rigid-ion Morse (force field) run on ordered Mg₀.₅Zn₀.₅O [P4/mmm, #123], -2.25% (100) biaxial strain finished: volume = 9.0 Å³/atom
DFT-PBE run on NiCoGe₂ [Pmn2₁, #31], -1% (001) biaxial strain finished: longest distance from Ni to its first shell of neighbours = 2.915 Å, strain normal to the (001) plane = 1.107 %
PET-MAD-S 1.6+D3(BJ) (machine-learned potential) run on ordered In₀.₄Ga₀.₆As [R3m, #160], +0.75% (0001) biaxial strain finished: energy relative to the unstrained cell = 1.066 meV/atom, mean in-plane stress, positive in tension = 0.930 GPa
DFT-PBEsol run on SnSi₃CGe₃ [Cm, #8], +0.75% (010) biaxial strain finished: lattice constant a = 12.65 Å, lattice constant b = 3.755 Å, lattice constant c = 6.700 Å, density = 4.583 g/cm³, mean distance to the nearest neighbour = 2.202 Å, shortest distance from Si to its first shell of neighbours = 1.911 Å
DFT-PBEsol run on ruthenium monosilicide [P6̄m2, #187] finished: formation energy = -0.55 eV/atom; vs expt.: RuSi (phase not stated): formation enthalpy -84.098 kJ/mol
GLLB-SC run on ordered MoSe₀.₅S₁.₅, two-dimensional structure, uniaxial ε = +2.4% along the shortest lattice translation finished: mean electron effective mass = 0.44 m_e
RPBE run on PbGeSi [Imma, #74] finished: formation energy = 0.27 eV/atom
PET-MAD-S 1.6+D3(BJ) (machine-learned potential) run on Bi₄SSe₃I₄ [Pm, #6] finished: bulk modulus = 19 GPa
DFT-PBE run on ordered Sc₀.₅Al₀.₅N [R3̄m, #166] finished: volume = 10.0 Å³/atom
DFT (LDA) run on cesium iodide [Pm3̄m, #221], at the lattice parameters of TlI finished: calculated band gap = 3.04 eV; vs expt.: unstrained CsI (phase not stated): band gap 6.2 eV (Tl-activated, approximate)
SCAN run on CoTiGe₂ [P4/mmm, #123] finished: net magnetic moment = 0.17 μB/atom
MACE-MPA-0 (machine-learned potential) run on Zn₃Mg₄O₇ [R3m, #160] finished: shear modulus (Hill average) = 81.67 GPa, Young's modulus (Hill average) = 209.5 GPa, energy relative to the R-3m order with 43% unlike pairs = 1.574 meV/atom, Poisson's ratio (Hill average) = 0.283, longitudinal speed of sound in a polycrystal = 7.441 km/s, transverse speed of sound in a polycrystal = 4.096 km/s
PET-MAD-S 1.6+D3(BJ) (machine-learned potential) run on GaInHgTe₄ [C2, #5] finished: volume = 33.2 Å³/atom
HSE06@PBE run on ordered HfS₀.₅Se₁.₅ [P3̄m1, #164], P3̄m1 ordering, 12% unlike pairs finished: calculated band gap = 1.02 eV; vs expt.: HfS0.5Se1.5 (alloy, P-3m1): band gap 1.35 eV (300 K, optical absorption edge)
PBE+U run on FePbCO₄ [Cmce, #64] finished: volume = 13.5 Å³/atom
SevenNet-l3i5 (machine-learned potential) run on niobium dioxide [Pa3̄, #205] finished: shear modulus (Hill average) = 58.74 GPa, Young's modulus (Hill average) = 162.2 GPa, elastic constant C11 = 310.3 GPa, elastic constant C12 = 183.9 GPa, elastic constant C44 = 55.97 GPa, Poisson's ratio (Hill average) = 0.380; vs expt.: NbO2 (tetragonal, I41/a): shear modulus 97.7 GPa (298 K, Hill average from single-crystal constants, ultrasonic pulse), Poisson's ratio 0.318 (298 K, Hill average from single-crystal constants, ultrasonic pulse)